layered double perovskite Cs₄Bi₂CdCl₁₂
functional: r²SCAN+rVV10
density: 4.08 g/cm³
energy above competing phases: -1 meV/atom
cohesive energy: 3.15 eV/atom

trilead diarsenate in C2, #5, point defect Tl_Pb
functional: the study of a defect (r²SCAN, against HSE06's band edges)
defect's formation energy in mid-gap, under the growth that favours it: -0.15 eV

Si2(CN2)N2 in Aea2
functional: r²SCAN
magnetic moment: 0.0 μB per atom

iridium monoboride in P6̄m2, #187, (112̄0) slab
functional: r²SCAN+rVV10
surface energy: 2.7 J/m²

barium cerium nitride BaCeN₂ in P6₃/mmc, #194
functional: r²SCAN+rVV10
volume: 18 Å³ per atom

barium metagermanate in R3̄, #148
functional: HSE06
theoretical band gap: 4.9 eV

lithium strontium aluminum phosphide Li₃Sr₃Al₂P₂ in R3m, #160
functional: r²SCAN
density: 2.76 g/cm³
cohesive energy: 3.14 eV/atom
states at Fermi level: 0.314 per eV per atom

rhenium arsenide Re₃As₇ in Im3̄m, #229, compare: mixture
functional: RPBE against the same mixture
energy in RPBE above the mixture of its competing phases: 1 meV per atom

LaCrGe3 in P63/mmc
functional: GGA-PBE
largest atomic moment: 1.45 μB
magnetisation: 0.15 T
size of the spin polarisation at Fermi level: 63 %
lead of parallel spins over the best other order: 5 meV per magnetic atom
lab value: ordered moment = 1.4 μB (hexagonal perovskite, for Cr, 5 K, neutron powder diffraction), saturation moment per atom = 0.24 μB (hexagonal, magnetization)

Mg3Zr in I-43m
functional: r²SCAN
density: 3.01 g/cm³
energy above competing phases: 77 meV/atom
cohesive energy: 2.64 eV/atom
states at Fermi level: 0.85 per eV per atom

sodium hexachlorotitanate(IV) in P3̄1m, #162
functional: r²SCAN+rVV10
volume: 25 Å³ per atom

intermetallic CsAuSn₂ in Cmcm, #63
functional: r²SCAN
magnetic moment: 0.0 μB per atom

Sn–VO pair (threefold O site) in HfO₂ at Δμ(O) = −3 eV
functional: r²SCAN (Freysoldt)
depth of the first electron: 2.06 eV
correlation energy U: -0.531 eV
binding energy: 0.379 eV

Si: silicon with 2 C, 1 Ge and 1 H added, and 1 Si removed, in charge state −1, structure 416c01
functional: PBEsol
energy from the start: -0.39 eV

CaLu2O4 in Pnma, interstitial H
functional: r²SCAN+rVV10, against HSE06's band edges
interstitial hydrogen's donor level below the conduction-band bottom: 2.08 eV
defect's acceptor level, above the valence-band top: 3.24 eV
defect's deepest level, from the nearer band edge: 2.08 eV

intermetallic CuBe₂ in Fd3̄m, #227
functional: GGA-PBE
magnetic moment: 0.0 μB per atom